When trigonal CsPbNiF6 (space group P312) is calculated with r²SCAN+U, the calculated least direct gap is 0.70 eV and the calculated band gap with spin-orbit coupling is 0.35 eV.
When monoclinic Tl2PbNb2O7 (space group C2/m) is calculated with HSE06, the calculated least direct gap is 3.42 eV, the calculated band gap with spin-orbit coupling is 2.48 eV and the calculated least direct gap with spin-orbit coupling is 3.40 eV.
When triclinic NaCuSc2Cl8 (space group P-1) is calculated with r²SCAN+rVV10, the calculated least direct gap is 1.11 eV.
We ran HSE06 on tetragonal CoPtTeO6 (space group P42nm) and found that its calculated least direct gap is 1.79 eV and its calculated band gap with spin-orbit coupling is 1.70 eV.
When orthorhombic C6H9FO4 (space group P212121) is calculated with r²SCAN+rVV10, the calculated least direct gap is 4.63 eV.
When TlHS4 (space group P-1) is calculated with HSE06, the calculated least direct gap is 2.72 eV, the calculated band gap with spin-orbit coupling is 2.42 eV and the calculated least direct gap with spin-orbit coupling is 2.72 eV.
When CuCoPdS4 (space group Imma) is calculated with HSE06, the calculated least direct gap is 1.18 eV, the calculated band gap with spin-orbit coupling is 0.38 eV and the calculated least direct gap with spin-orbit coupling is 1.18 eV.
We ran HSE06 on trigonal RaScAtO6 (space group P312) and found that its calculated least direct gap is 2.61 eV, its calculated band gap with spin-orbit coupling is 2.59 eV and its calculated least direct gap with spin-orbit coupling is 2.59 eV.
When Na2AgPdF6 (space group P1) is calculated with HSE06, the calculated least direct gap is 1.89 eV.
When orthorhombic Cs2AuBrF8 (space group Immm) is calculated with HSE06, the calculated least direct gap is 4.25 eV, the calculated band gap with spin-orbit coupling is 4.33 eV and the calculated least direct gap with spin-orbit coupling is 4.33 eV.
When monoclinic U2(C2O4)F6·2H2O (space group C2/c) is calculated with HSE06, the calculated least direct gap is 3.48 eV.
When monoclinic Cs3RbV2Br9 (space group C2/m) is calculated with HSE06, the calculated least direct gap is 0.74 eV.
In the lab, EuAgSeF (P4/nmm) shows a band gap of 2.11 eV (powder, diffuse reflectance spectroscopy). When EuAgSeF (space group P4/nmm) is calculated with HSE06, the calculated least direct gap is 1.15 eV.
We ran r²SCAN+rVV10 on rhombohedral NaAg2InBr6 (space group R3) and found that its calculated least direct gap is 1.70 eV.
We ran HSE06 on cubic RbK2BiSe3 (space group P213) and found that its calculated least direct gap is 2.99 eV, its calculated band gap with spin-orbit coupling is 2.59 eV and its calculated least direct gap with spin-orbit coupling is 2.61 eV.
We ran HSE06 on Fe(NH3)3F3 (space group P21/c) and found that its calculated least direct gap is 3.98 eV.
We ran HSE06 on trigonal Rb2GdDyO4 (space group P-3m1) (remark: 4f levels left out) and found that its calculated least direct gap is 5.19 eV.
When triclinic V(CO3)2 (space group P-1) is calculated with HSE06, the calculated least direct gap is 2.90 eV.
We ran HSE06 on triclinic AlW3O8 (space group P-1) and found that its calculated least direct gap is 0.93 eV.
When monoclinic La2CoHfO6 (space group P21/c) is calculated with r²SCAN+U, the calculated least direct gap is 3.53 eV and the calculated band gap with spin-orbit coupling is 3.46 eV.
When tetragonal Tl3Re2OBr10 (space group I4/mmm) is calculated with HSE06, the calculated least direct gap is 1.12 eV.
When monoclinic Al2PuAmO6 (space group Cm) is calculated with HSE06, the calculated least direct gap is 1.79 eV.
We ran HSE06 on BaB12H12 (space group P31c) and found that its calculated least direct gap is 7.00 eV and its calculated band gap with spin-orbit coupling is 6.96 eV.
We ran HSE06 on K4Pb9 (space group P21/m) and found that its calculated least direct gap is 0.49 eV, its calculated band gap with spin-orbit coupling is 0.60 eV and its calculated least direct gap with spin-orbit coupling is 0.60 eV.